First-principles data

TaNbMn4 (space group F-43m) by r2SCAN meta-GGA → N(E) within ~0.2 eV of E$_F$ 0.759 states/eV per atom, near-E$_F$ spin polarization 30.14 %, maximum spin magnetic moment on a single atom 1.639 μ_B
Ga$_2$PSb (space group No. 160), with the lattice vectors of Ga$_2$AsSb by DFT (PBE) → average nearest-neighbour interatomic distance 2.510 Å, P-site bond length averaged over the 4 nearest neighbours 2.520 Å
Ti$_2$BiNaO$_6$ (space group No. 99) by r2SCAN meta-GGA (remark: doubtful) → m$_e$* 1.01 m0
V$_2$Co (space group No. 225) by PET-OMat-S (machine-learned potential) → lowest q = 0 optical phonon frequency ν$_{opt}$ (minus sign if imaginary) 205.4 cm-1
TiSi (space group No. 65), +1% axial strain in the [100] direction by DFT (PBE) → lowest q = 0 optical phonon frequency ν$_{opt}$ (minus sign if imaginary) 139.5 cm-1
Al$_3$Ga$_2$InN$_6$ (space group No. 157) by MACE-MPA-0 (machine-learned potential) → Hill shear modulus 97.49 GPa, Young's modulus E in the Hill approximation 245.0 GPa, stiffness matrix element C11 309.2 GPa, stiffness matrix element C12 113.9 GPa, stiffness matrix element C13 78.07 GPa, stiffness matrix element C33 352.4 GPa
TaNbN2 (space group P4/mmm) by SevenNet-l3i5 (machine-learned potential) (remark: without LO-TO splitting) → ω$_{max}$(Γ) 495 cm-1
Mn$_2$BaAs$_2$ (space group No. 139) by DFT-LDA → N(E) within ~0.2 eV of E$_F$ 0.348 states/eV per atom, maximum spin magnetic moment on a single atom 2.925 μ_B [measured: ordered moment 3.88 μB (for Mn, at 10 K, by neutron diffraction, on a powder)]